intermetallic MnNi₁₀ (space group #12) by MEAM (force field) -> volume 11.1 Å³/atom
Hg₂MgSeTe₂ (space group #156) by PET-OMat-S (machine-learned potential) -> formation energy -0.46 eV/atom
intermetallic IrAl₂ (space group #225), +2% [111] uniaxial strain by CHGNet 0.3.0 (machine-learned potential) -> volume 17.3 Å³/atom
TaTi₄S₇Se₃ (space group #156) by HSE06+D3(BJ) -> calculated band gap 0.00 eV
Al₂B₃P₄As (space group #160), -1% isotropic strain within the (0001) plane by r2SCAN meta-GGA -> energy relative to the unstrained cell 2.666 meV/atom, mean in-plane stress, positive in tension -2.730 GPa
hafnium cobalt selenide Hf₆CoSe₂ (space group #189), +1.6% [1-100] uniaxial strain by HSE06 hybrid DFT -> calculated band gap 0.00 eV
CsHBr₂ (space group #140) by DFT (PBEsol) -> calculated band gap 4.56 eV
HfTa7 (space group P4/mmm) by DFT (PBEsol) -> density of states within about 0.2 eV of the Fermi level 1.458 states/eV per atom
ordered In₀.₆Al₀.₄P (space group #160), -3% isotropic strain within the (11-20) plane by optPBE-vdW -> hole mass (harmonic mean over directions) 0.266 m_e
Mg₂Ni₃Si Laves phase, -1% [0001] uniaxial strain by r2SCAN meta-GGA -> lattice constant a 4.959 Å, lattice constant c 10.86 Å, density 5.448 g/cm³, mean distance to the nearest neighbour 2.428 Å, shortest distance from Ni to its first shell of neighbours 2.307 Å, longest distance from Ni to its first shell of neighbours 2.830 Å [observed: unstrained Mg2Ni3Si (R-3m): a = 5.004, c = 11.089 Å]
Cd3Hg2S4Se (space group I-4m2) by Stillinger-Weber (force field) -> shear modulus (Hill average) 31.97 GPa, Young's modulus (Hill average) 81.53 GPa, elastic constant C11 106.2 GPa, elastic constant C12 31.28 GPa, elastic constant C13 43.27 GPa, elastic constant C33 95.73 GPa
intermetallic BaPdPb₃ (space group #107) by HSE06 hybrid DFT (remark: without LO-TO splitting) -> highest zone-center phonon 140 cm-1
Mg₄S₂SeTe (space group #115) by DFT-LDA -> elastic constant C33 54.71 GPa, elastic constant C44 19.78 GPa, Poisson's ratio (Hill average) 0.368, longitudinal speed of sound in a polycrystal 4.828 km/s, transverse speed of sound in a polycrystal 2.204 km/s, elastic Debye temperature 250.9 K
intermetallic PdCu₂Sn₄ (space group #12) by PET-OMAD-S (machine-learned potential) -> shear modulus (Hill average) 30.06 GPa, Young's modulus (Hill average) 80.66 GPa, Poisson's ratio (Hill average) 0.342, longitudinal speed of sound in a polycrystal 3.808 km/s, transverse speed of sound in a polycrystal 1.868 km/s, elastic Debye temperature 232.0 K
HfTiMn₂Cu₈Ga₄ (space group #139) by DFT (PBEsol) -> formation energy -0.13 eV/atom
gadolinium tantalum sulfide GdTaS₄ (space group #15) by SevenNet-0 (machine-learned potential) (remark: without LO-TO splitting) -> highest zone-center phonon 431 cm-1